Calculated properties

tetragonal CdS (cadmium sulfide) (#136) | HSE06 | volume per atom 27 Å³/atom; vs expt.: CdS (F-43m): volume = 24.81 Å³/atom (diffraction)
tetragonal SrAgPdGe2 (strontium silver palladium germanide) (#119) | PET-MAD-S 1.6 (machine-learned potential) | ΔHf -0.5 eV atom⁻¹
Hf2InB2 (Cmmm) | HSE06 | K0 128 GPa
cubic BaTaO3 (barium tantalum oxide) (#221) | mBEEF | volume per atom 14 Å³/atom
cubic ZnS | HSE06 | calculated band-gap energy 3.3 eV; vs expt.: band gap = 3.7 eV (zincblende, 300 K)
triclinic W8NbMo intermetallic (#2), biaxially strained by -4.5% in the (001) plane | PBEsol (remark: without LO-TO splitting) | maximum zone-center phonon frequency (no LO-TO splitting) 294 cm⁻¹
HgGa4P4Se (R3m), +0.75% biaxial strain in the (0001) plane | PET-MAD-S 1.6 (machine-learned potential) (remark: without LO-TO splitting) | maximum zone-center phonon frequency (no LO-TO splitting) 372 cm⁻¹
hexagonal Mg3Sc3Au2 intermetallic (#189) | PET-OMat-S (machine-learned potential) | frequency of the lowest Γ-point optical mode (negative values denote imaginary frequencies) 58.72 cm⁻¹
cubic TiFeIrIn intermetallic (#216) | SCAN | volume per atom 15 Å³/atom
MgCo3Mn6O16 (P3m1) | PBEsol (remark: not the ground state; doubtful) | density ρ 5.069 g/cm³ | a 5.703 Å | lattice parameter c 9.149 Å | average distance from Co to its 4 nearest neighbors 1.924 Å
trigonal LiBiH6 (lithium bismuth hydride) (#149) | HISS+SOC | volume per atom 11 Å³/atom
CaAlSi (Cmcm) | revTPSS | mean density of states in a window of roughly ±0.2 eV centred on EF 0.448 states/eV per atom
tetragonal Ti4TaIr3 intermetallic (#139) | HSE06 (remark: doubtful: it includes the strain energy of another functional's geometry) | ΔHf -0.8 eV atom⁻¹
hexagonal Y3CuZn2Al3 intermetallic (#189) | PET-OMAD-S (machine-learned potential) | K0 74 GPa
monoclinic LiAlSe2O8 (#12) | PBEsol | direction-averaged hole mass mh (harmonic mean) 2.005 m0 | Hill shear modulus 33.38 GPa | Young's modulus (Voigt–Reuss–Hill average) 78.44 GPa | ν (Hill average) 0.175 | isotropic aggregate VP 4.752 km/s
MgSc2In (Cmcm) | MS0 | volume per atom 23 Å³/atom